## hexagonal Y2O2S (space group P-3m1), (11-20) surface, 3.8 Å film
GGA-PBE results
ionization potential (IP): 5.0 eV

## niobium (001), 6.6 Å thick
GGA-PBE results
mean density of states in a window of roughly ±0.2 eV centred on EF: 1.796 states/eV per atom

## PbSnTe2 (space group R-3m), (11-20) surface, 9.0 Å film
GGA-PBEsol results
surface energy γ: 0.3 J/m^2

## indium(III) telluride (space group Imm2, #44)
PET-OMAD-S (machine-learned potential) results
V/N: 35 Å³/atom
measured: In2Te3 (F-43m): volume = 35.18 Å³/atom (diffraction)

## 3C-silicon carbide (110), H-passivated thin film, t = 7.7 Å
LDA results
computed bandgap energy: 2.0 eV
measured: bulk SiC (3C, F-43m): band gap = 2.36 eV (298 K)

## matlockite-type bismuth oxyiodide, Ge atom occupying a Bi lattice site (Ge(Bi)), 1/8 substitution
HSE06@PBE results
computed occupied-unoccupied gap: 0.986 eV
M_tot per cell: 1 μ_B
maximum site-projected spin moment: 0.202 μ_B

## Mo (space group Im-3m), (111) surface, 10.0 Å film
LDA results
remark: doubtful: it includes the strain energy of another functional's geometry
surface energy γ: 3.5 J/m^2
measured: Mo (Im-3m): mean surface energy = 2.6 J/m²

## ordered K1.5Na0.5SeO3 (space group P-3, #147)
HSE06@PBE results
computed bandgap energy: 5.7 eV

## InGaP2 (space group P3m1), Fe substituting for Ga (site 1 of 3), 1 in 9
GGA-PBE results
unit-cell edge length a: 4.047 Å
cell length c: 19.86 Å
mean distance between the dopant and its 4 nearest neighbours: 2.365 Å
ΔV/V (per-atom volumes): -0.517 %

## ordered ZnS0.5Te0.5 (space group R3m, #160), Ga atom occupying a Zn lattice site (Ga(Zn)) (next to 3 S and 1 Te), x_Ga = 7.14%
RPBE results
computed maximum bandgap in the neighbourhood of the Fermi energy: 0.903 eV
computed occupied-unoccupied gap: 0.000 eV
measured: undoped ZnS0.5Te0.5 (alloy): band gap = 2.36 eV

## ordered Ga0.5Al0.5N (110) (space group P4/mmm, #123), 10.4 Å thick
SevenNet-0+D3(BJ) (machine-learned potential) results
surface energy γ: 1.3 J/m^2

## wurtzite AlP (space group P63mc), (10-10) surface, 16.8 Å film
LAK results
ionization potential (IP): 6.1 eV

## manganese(II) chloride (space group C2/m, #12), Se atom occupying a Cl lattice site (Se(Cl)), 1/24 substitution
r²SCAN+rVV10 results
M_tot per cell: 1 μ_B
maximum site-projected spin moment: 4.449 μ_B

## Mo4Se5S3, sheet
GGA-PBE results
remark: doubtful: it includes the strain energy of another functional's geometry
E_form: -0.8 eV per atom

## ordered Sn0.5Si0.5O2 (100) (space group P-42_1m, #113), 6.8 Å thick
HSE06@PBE results
computed bandgap energy: 3.7 eV

## gallium phosphide (0001) (space group R-3m, #166), 6.4 Å thick
LDA results
computed bandgap energy: 1.5 eV
measured: bulk GaP (zinc blende, F-43m): band gap = 2.26 eV (indirect)